Calculated properties

Q: What does LAK give for KScTe2 (space group #166)?
A: The volume is 33.7 Å³ per atom.

Experimentally, unstrained ZrAs (P63/mmc) has a volume of 20.16 Å³/atom (diffraction).
Task: estimate the WC result for TiP-type zirconium monoarsenide ((0001) in-plane biaxial strain of -1%).
Answer: volume 19.7 Å³ per atom